Calculated properties

Measurements on CdP2 (P43212) find a thermal conductivity of 15 W/(m K) (single crystal, 300 K). At the r2SCAN+rVV10 level, CdP2 (space group Cmc21) (temperature: 300) shows a maximum directional lattice thermal conductivity at 300 K from the Boltzmann transport equation with r2SCAN of 4.80 W/(m·K), a direction-averaged phonon thermal conductivity of the isotopically pure crystal at 300 K from the Boltzmann transport equation with r2SCAN of 4.80 W/(m·K), a relative weight of four-phonon processes in the scattering of heat-conducting phonons at 300 K (r2SCAN Boltzmann transport) of 15.0 %, a phonon mean free path at 50% cumulative lattice thermal conductivity at 300 K (BTE, r2SCAN) of 230.6 nm, an a-axis lattice thermal conductivity at 300 K (r2SCAN, phonon BTE) of 4.67 W/(m·K) and a lattice thermal conductivity along the b axis at 300 K (BTE, r2SCAN) of 4.80 W/(m·K).
At the Boltzmann equation in r2SCAN+U, with Ga's mass set to 27 level, delafossite GaCuO2 (space group R-3m) (temperature: 300, mass of: Ga, mass: 27.0) shows an average lattice thermal conductivity at 300 K (BTE, r2SCAN+U) with the atomic mass of one element changed of 36.12 W/(m·K), a phonon thermal conductivity κph in the best heat-conducting direction at 300 K with the mass of one atomic species altered (Boltzmann transport, r2SCAN with a Hubbard U correction) of 45.41 W/(m·K), a smallest principal value of the lattice thermal conductivity tensor at 300 K from the Boltzmann transport equation with r²SCAN+U and a modified mass for one element of 31.47 W/(m·K), a r²SCAN+U Boltzmann-transport phonon thermal conductivity anisotropy factor (maximum/minimum) at 300 K with one element's atomic mass altered of 1.44, an isotopically pure κ_lat at 300 K (orientational average, phonon BTE, r²SCAN+U, mass substitution on one element) of 36.73 W/(m·K) and a mean relative phonon linewidth at 300 K (BTE, r2SCAN+U, one element's mass changed) of 1.85 %.
At the DD-RSH-CAM with spin-orbit coupling level, BaO3 (space group Aea2) shows a calculated energy band gap of 7.07 eV.
According to HSEsol, Re3Si4Te3 (space group Im-3m) has a high-frequency dielectric constant of 18.84, a frequency of the softest optical mode at the Brillouin-zone center of 108 cm-1 and a highest optical phonon frequency for q → 0 including the nonanalytic term of 391 cm-1.
At the the Boltzmann equation for a metal (r2SCAN, scaled by Ziman's formula, with PBEsol's spin-orbit correction) level, ordered Hf0.5Ti0.5N (space group R-3m) shows a ρph(77 K) from Ziman's resistivity formula of 2.45 μΩ·cm.
Experiment gives ZnSiAs2 (I-42d) a band gap of 1.75 eV. According to HSE06, ZnSiAs2 (space group P-4m2) has a calculated energy band gap of 0.86 eV.
According to r2SCAN, a SnCa2O4(111) slab (space group Pmc21) has a surface formation energy of 1.34 J/m^2.
At the Boltzmann equation in r2SCAN level, ZnLu2BaO5 (space group Pnma) (temperature: 300) shows a direction-averaged lattice contribution to the thermal conductivity at 300 K from Boltzmann transport theory at the r2SCAN level of 4.61 W/(m·K), a minimum over directions of the lattice thermal conductivity κl at 300 K from r2SCAN Boltzmann transport of 4.13 W/(m·K), a highest-to-lowest directional ratio of lattice thermal conductivity κl at 300 K obtained by solving the BTE with r2SCAN force constants of 1.29, a mean phonon Γ/ω (r2SCAN, 300 K) of 2.8 % and a proportion of κL due to wave-like phonon tunnelling at 300 K (Boltzmann equation, r2SCAN) of 11.97 %.
At the r2SCAN level, Y3S3Cl (space group Pm-3m) shows a shear modulus of 44 GPa and a Young's modulus of 112 GPa.
According to PBEsol, Ti5Si2P2 (space group Cmce) has an atomic volume of 14.6 Å³/atom.
According to Boltzmann equation in r2SCAN, Co2ZnO4 (space group R3m) has a proportion of κL due to wave-like phonon tunnelling at 300 K (Boltzmann equation, r2SCAN) of 1.45 % and an average phonon broadening relative to mode frequency at 300 K from the BTE with the r2SCAN functional of 0.90 %.
According to r2SCAN, Zr5BC4 (space group I4/m) has a resistivity ρ at 300 K of 11.5 μΩ·cm.
According to r2SCAN, Ac5HgCI (space group I4mm) has a formation energy of -0.39 eV per atom.
At the r2SCAN level, ordered Hf0.5Zr0.5O2 (space group P21) shows a formation energy of -3.75 eV per atom.
At the r2SCAN level, Ir3La6O (space group Cmc21) shows a K0 of 64 GPa.
According to HSE06 with spin-orbit coupling where it matters, over all directions, ordered Ga0.5Al0.5GeSi2Te (space group R3m) has an electron band mass of 0.38 m₀.
According to r2SCAN+U, CuCoO2 (space group P42/mmc) has a shear modulus of 28 GPa and a Young's modulus of 78 GPa.
At the r2SCAN level, NaN3 (space group Pa-3) shows a percentage of the positive CTE contribution offset by negative-Grüneisen modes at 300 K (r2SCAN) of 0.00 % and a Young's modulus × (r2SCAN average linear CTE at 300 K)² of 55.6 J/(m³ K²).
According to Boltzmann equation in PET-OMat, on a structure that the potential relaxed and DFT didn't, FeGeAsO6 (space group P312) (temperature: 300) has an average lattice thermal conductivity at 300 K from the Boltzmann transport equation with a machine-learned potential of 12.54 W/(m·K), a lattice thermal conductivity along the most conductive direction at 300 K from the Boltzmann transport equation with a machine-learned potential of 13.37 W/(m·K), a LTC in the most thermally resistive direction at 300 K from the phonon Boltzmann equation with MLIP force constants of 10.89 W/(m·K), a κph anisotropy ratio (max/min, 300 K, MLFF + BTE) of 1.23, a κL,avg (300 K, isotopically pure, BTE, MLIP) of 12.69 W/(m·K) and an average phonon linewidth as a percentage of frequency at 300 K from a BTE calculation with a machine learning potential (MLP) of 1.27 %.
At the r2SCAN level, SrSiO3 (space group Pm-3m) shows a shear modulus of 163 GPa and a Young's modulus of 395 GPa.
At the r2SCAN level, a Be3MgTe4(103) slab (space group I-42m) shows a surface formation energy of 0.47 J/m^2.
In the lab, MgSeO4 (phase not stated) shows a formation enthalpy of -968.51 kJ/mol, or -1.673 eV/atom (298 K). According to HSE06, MgSeO4 (space group Imma) has a formation energy of -1.43 eV per atom.
At the r2SCAN level, ZrTiN2 (space group R-3m) (spin-orbit: if heavy) shows a ρ(300 K) for 8 nm × 8 nm wire (r2SCAN, SOC-corrected where applicable) of 28.3 μΩ·cm.
According to Boltzmann equation in PET-MAD, on a structure that the potential relaxed and DFT didn't, Ca7Al2Si2Te6 (space group P-3m1) (temperature: 300) has a proportion of lattice thermal conductivity due to interband phonon tunnelling at 300 K (Boltzmann transport, machine-learned interatomic potential) of 6.69 %, a Γ_4ph/Γ_total of heat-carrying modes (300 K, BTE, ML potential) of 7.6 %, a phonon mean free path at 50% cumulative lattice thermal conductivity at 300 K (BTE, machine-learning potential) of 33.2 nm, a phonon thermal conductivity along a at 300 K from the BTE with MLIP force constants of 4.12 W/(m·K), a bb component of the lattice thermal conductivity tensor at 300 K (BTE with MLIP force constants) of 4.12 W/(m·K) and a MLIP-based BTE lattice thermal conductivity along c at 300 K of 2.72 W/(m·K).